First-principles data

Within PBE0, CuInSSe (space group I2_12_12_1, no. 24) is found to have a computed min. direct gap of 1.595 eV. As measured, CuInSSe (alloy, I-42d) has a band gap of 1.2 eV.

CdB2GeO6 (space group R-3, no. 148) (on the lattice of MgB2GeO6) was studied in B1WC, where its computed min. direct gap equals 6.429 eV.